Na2CsBO3 in Pmmn; DFT (PBE); lattice constant a 5.861 Å; lattice constant b 6.324 Å; lattice constant c 5.679 Å; density 3.750 g/cm³; mean distance to the nearest neighbour 1.912 Å; mean distance from Cs to its 24 nearest neighbours 3.379 Å [experiment: a = 5.797 Å (single crystal, four-circle single-crystal diffraction, on the paper's own axes)]
AlInPAs in Pm; DFT (PBEsol); lattice constant a 7.075 Å; lattice constant b 4.082 Å; lattice constant c 7.076 Å; density 4.268 g/cm³; mean distance to the nearest neighbour 2.441 Å; mean distance from As to its 4 nearest neighbours 2.529 Å
Mn2Sb in P4/nmm; DFT (PBEsol) (remark: not the ground state); lattice constant a 3.863 Å; lattice constant c 6.202 Å; density 8.313 g/cm³; mean distance to the nearest neighbour 2.608 Å; shortest distance between two atoms 2.586 Å [experiment: Mn2Sb (tetragonal, P4/nmm): density = 7 g/cm³ (298 K)]
FeCo in Cmmm; DFT (PBEsol); lattice constant a 2.789 Å; lattice constant b 3.998 Å; lattice constant c 3.957 Å; density 8.640 g/cm³; mean distance to the nearest neighbour 2.420 Å; shortest distance between two atoms 2.420 Å [experiment: FeCo (phase not stated): density = 8031 kg/m³]
rhombohedral perovskite CoLaO3, Ni-for-Co substitution, 1 of 8 replaced; DFT (PBEsol); lattice constant a 5.407 Å; lattice constant c 12.91 Å; mean distance from the doped site to its 6 nearest neighbours 1.945 Å; change in volume per atom 0.898 %
Sn2ZnO3, sheet; DFT (PBE); lattice constant a 3.872 Å; lattice constant b 11.48 Å; height between the outermost atoms 3.016 Å
ZnCuO2 in P-4m2, Mn-for-Zn substitution, 1 of 8 replaced; DFT (PBE); lattice constant a 3.196 Å; mean distance from the doped site to its 4 nearest neighbours 1.735 Å
HfFe2SrO6 in R3; r2SCAN meta-GGA; lattice constant a 5.380 Å; lattice constant c 14.07 Å
Sn2Ge3Si3 in P3m1, Bi-for-Sn substitution (next to 1 Ge and 3 Si), 1 of 8 replaced; DFT (PBEsol); lattice constant a 4.119 Å; lattice constant c 13.46 Å; mean distance from the doped site to its 4 nearest neighbours 2.684 Å; change in volume per atom 1.130 %
Si3GeSn2 in I-4m2; DFT (PBEsol); lattice constant a 4.134 Å; lattice constant c 17.53 Å; density 4.370 g/cm³; mean distance to the nearest neighbour 2.512 Å; shortest distance between two atoms other than H 2.454 Å
Cu2Sb-type AlMnGe in P4/nmm, Mg-for-Mn substitution, dopant: Mg, 12.5%; DFT (PBEsol); lattice constant a 3.892 Å; lattice constant c 5.893 Å; mean distance from the doped site to its 12 nearest neighbours 2.690 Å; change in volume per atom 2.758 %
PbSe in Cmcm; rev-vdW-DF2; lattice constant a 4.280 Å; lattice constant b 11.99 Å; lattice constant c 4.473 Å; density 8.278 g/cm³; mean distance to the nearest neighbour 2.847 Å; mean spacing of the layers 5.996 Å [experiment: PbSe (Fm-3m): density = 8.1 g/cm³ (300 K)]
Sr2TiRuO6 in P4/mmm; DFT (PBEsol); lattice constant a 5.542 Å; lattice constant c 3.844 Å
Ta2VTi2C5 in R-3m, Pb-for-Ta substitution, dopant: Pb, 25%; DFT (PBEsol); lattice constant a 3.086 Å; lattice constant c 38.67 Å; mean distance from the doped site to its 6 nearest neighbours 2.602 Å; change in volume per atom 5.227 %
SnSi3 in R3m, Al-for-Si substitution (next to 4 Si), 1 of 21 replaced; DFT (PBE); lattice constant a 4.067 Å; lattice constant c 20.20 Å; mean distance from the doped site to its 4 nearest neighbours 2.494 Å; change in volume per atom 0.586 %
PtOS in P3m1; rVV10; lattice constant a 3.412 Å; lattice constant c 4.407 Å; density 9.085 g/cm³; mean distance to the nearest neighbour 2.248 Å; mean distance from S to its 3 nearest neighbours 2.317 Å
elpasolite InNaCs2F6, K-for-Na substitution, 1 of 4 replaced; DFT (PBE); lattice constant a 9.168 Å; mean distance from the doped site to its 6 nearest neighbours 2.508 Å; change in volume per atom 3.498 %
D022 TaAl3 in I4/mmm; DFT (PBE); lattice constant a 3.859 Å; lattice constant c 8.568 Å; density 6.819 g/cm³; mean distance to the nearest neighbour 2.728 Å; shortest distance between two atoms 2.728 Å [experiment: a = 3.851, c = 8.558 Å (D0_22), density = 7.02 g/cm³ (given as specific gravity)]
HfTiCN in R3m; DFT (PBE); lattice constant a 3.156 Å; lattice constant c 15.41 Å; density 9.456 g/cm³; mean distance to the nearest neighbour 2.209 Å; shortest distance between two atoms 2.179 Å
Ru2GeSi in P21; DFT (PBE); lattice constant a 4.805 Å; lattice constant b 4.815 Å; lattice constant c 4.823 Å; density 9.015 g/cm³; mean distance to the nearest neighbour 2.426 Å; β of the conventional cell 91.04 °
Ti3Hf2C2N3 in Cm; DFT (PBEsol); lattice constant a 10.24 Å; lattice constant b 3.091 Å; lattice constant c 7.582 Å; β of the conventional cell 119.1 °
VLi2O3 in Cc; DFT (PBE); lattice constant a 5.197 Å; lattice constant b 8.494 Å; lattice constant c 5.023 Å; density 3.676 g/cm³; mean distance to the nearest neighbour 1.966 Å; β of the conventional cell 113.2 °
Fe2LiNaAs2 in P4mm, P-for-As substitution (site 2 of 2), 1 of 8 replaced; DFT (PBEsol); lattice constant a 3.792 Å; lattice constant c 6.638 Å; mean distance from the doped site to its 4 nearest neighbours 2.194 Å; change in volume per atom -1.278 %
ScMg3 in Pm-3m; DFT (PBEsol); lattice constant a 4.480 Å; density 2.176 g/cm³; mean distance to the nearest neighbour 3.168 Å; shortest distance between two atoms 3.168 Å
Si in R-3m, P substituting for Si, under -2.4% of biaxial strain in the (111) plane, 1 in 32; DFT (PBEsol); lattice constant a 3.751 Å; lattice constant c 9.520 Å; mean distance from the doped site to its 4 nearest neighbours 2.308 Å; change in volume per atom -0.056 %
WNb3Si8 in Immm; DFT (PBE); lattice constant a 4.623 Å; lattice constant b 8.146 Å; lattice constant c 9.250 Å
La5YO9 in Cm; DFT (PBEsol); lattice constant a 13.69 Å; lattice constant b 3.880 Å; lattice constant c 8.993 Å
Sb2STe2 in P1; PBE+D3(BJ); lattice constant a 4.149 Å; lattice constant b 10.09 Å; lattice constant c 10.92 Å
LiRuGa4 in P4/mmm, Zn substituting for Li, 1 in 4; DFT (PBE); lattice constant a 4.438 Å; lattice constant c 5.376 Å; mean distance from the doped site to its 10 nearest neighbours 2.647 Å; change in volume per atom 0.910 %
ThP in Pm-3m; r2SCAN meta-GGA; lattice constant a 3.558 Å; density 9.694 g/cm³; mean distance to the nearest neighbour 3.082 Å; mean distance from P to its 8 nearest neighbours 3.082 Å [experiment: ThP (NaCl type, Fm-3m): density = 8.81 g/cm³ (298 K, P-deficient)]
zvyagintsevite (PbPd3); DFT-LDA; lattice constant a 4.005 Å; density 13.60 g/cm³; mean distance to the nearest neighbour 2.832 Å; mean distance from Pb to its 12 nearest neighbours 2.832 Å [experiment: a = 4.022 Å (ordered Cu3Au type), density = 13.32 g/cm³ (zvyagintsevite)]
Cd6Se5Te in P3m1, In substituting for Cd (site 3 of 6), 1 in 18; r2SCAN meta-GGA; lattice constant a 4.409 Å; lattice constant c 21.52 Å; mean distance from the doped site to its 4 nearest neighbours 2.732 Å; change in volume per atom 1.028 %